| Crystal | Space group | System | Functional | Cell volume per atom [Å³ per atom] | measured |
|---|---|---|---|---|---|
| AlAs4Ga5P2 | R3, No. 146 | - | SevenNet-0 (machine-learned potential) | 22.7 | - |
| Mg2NbO6Sc | C2/m, No. 12 | - | GGA-PBEsol | 11.1 | - |
| BiIn4Sb3 | P-43m, No. 215 | +3% isotropic strain within the (001) plane | BEEF-vdW | 39.5 | - |
| AlAs3Ga3P | P3m1, No. 156 | - | GFN1-xTB (tight binding) | 23.0 | - |
| AgCu4La | F-43m, No. 216 | - | HSE06 | 16.5 | - |
| CGe2Pt3Zr3 | I-4m2, No. 119 | - | HSE06 | 18.4 | - |
| AsAtS | P2_1/m, No. 11 | - | HSE03 | 33.6 | - |
| ordered Pt5In0.5Ga0.5 | C2/m, No. 12 | - | OFR2 | 15.3 | - |
| Al3CeCu | Fmm2, No. 42 | - | GGA-PBEsol | 18.4 | - |
| GeMo2SiTa2 | P4mm, No. 99 | - | HSE06 | 15.8 | - |
| zinc-blende CdS | F-43m | - | AFQMC | 24.9 | volume 24.81 Å³/atom (diffraction) |
| CdPb2SnTe4 | P4mm, No. 99 | -0.8% isotropic strain within the (110) plane | PET-OMAD-S (machine-learned potential) | 30.8 | - |